Computed values

When Cu2GeS3 [Imm2] is calculated with QSGW with the vertex, the least direct gap by QSGW with the vertex is 0.70 eV. Measurements on Cu2GeS3 (Cc) find a band gap of 1.59 eV (exciton photoluminescence).